First-principles data

As measured, K2S (Fm-3m) has a volume of 33.65 Å³/atom (diffraction). We ran GGA-PBEsol on antifluorite potassium sulphide and found that its volume is 33 Å^3/atom.
Measurements on MoSi2 (I4/mmm) find a volume of 13.42 Å³/atom (diffraction). When alpha-molybdenum disilicide is calculated with rev-vdW-DF2, the volume is 14 Å^3/atom.
We ran LDA on gadolinium lithium fluoride [No. 88] and found that its elastic modulus C33 is 173 GPa, its elastic modulus C44 is 38.8 GPa and its elastic modulus C66 is 23.4 GPa.
Measurements on As2O3 (P21/c) find a band gap of 4.0 eV (monoclinic). When claudetite (arsenic(III) oxide) [No. 14] is calculated with r²SCAN+D3, the calculated lowest direct bandgap is 4.43 eV.
When CsSbS2 [No. 14] is calculated with HSEsol, the calculated lowest direct bandgap is 2.81 eV.
In experiments on CrSb2 (Pnnm), a = 6.034, b = 6.866, c = 3.266 Å (polycrystal, X-ray diffraction, on the paper's own axes). We ran r²SCAN0 on CrSb2 [Pnnm] and found that its unit cell dimension a is 6.250 Å, its b-axis lattice constant is 7.031 Å and its c-axis lattice parameter is 3.252 Å.
As measured, AgF (Fm-3m) has a zone-centre LO phonon of 9.6 THz (NaCl structure). When rock-salt AgF [Fm-3m] is calculated with r²SCAN-L (remark: the same as its TO mode, since it is a metal in this method), the ω_LO(q → 0) is 184 1/cm.
In experiments on Ni2Mo3O8 (P63mc), the band gap is 1.7 eV (polar hexagonal A2Mo3O8 (kamiokite type), single crystal, optical transmittance). When Ni2Mo3O8 [No. 186] is calculated with HSE06+D3 (remark: D3 may have made this false), the calculated band gap is 2.8 eV.
In the lab, Ta (Im-3m) shows a bulk modulus of 191 GPa (bcc). We ran SCAN on body-centered cubic tantalum metal and found that its compression modulus is 208 GPa.
When cadmium(II) chloride [No. 166] is calculated with B3LYP (remark: it relaxed far from the starting structure; without LO-TO splitting), the highest Γ-point phonon frequency is 209 1/cm.
Experimentally, SrAl2O4 (P21) has a = 8.444, b = 8.822, c = 5.16 Å (298 K, powder diffraction, on the paper's own axes). We ran LAK on α-strontium aluminate and found that its unit cell dimension a is 5.188 Å, its b-axis lattice constant is 8.853 Å, its c-axis lattice parameter is 8.486 Å and its beta is 93.46 degrees.
Experimentally, RhSn2 (I4/mcm) has a volume of 19.25 Å³/atom (diffraction). We ran BEEF-vdW on RhSn2 [No. 140] and found that its volume is 21 Å^3/atom.
When Ag2MoI4O14 [No. 15] is calculated with B3LYP, the calculated lowest direct bandgap is 3.83 eV.
We ran vdW-DF2 on Ti2AlC MAX phase and found that its enthalpy of formation is -0.7 eV/atom.
When Li2In2SiSe6 [Cc] is calculated with LDA, the enthalpy of formation is -0.7 eV/atom.
As measured, K2SO4 (Pnma) has a = 7.429, b = 5.73, c = 10.01 Å (100 K, diffraction, on the paper's own axes). We ran revPBE+D3 on β-potassium sulphate and found that its unit cell dimension a is 7.549 Å, its b-axis lattice constant is 5.812 Å and its c-axis lattice parameter is 10.173 Å.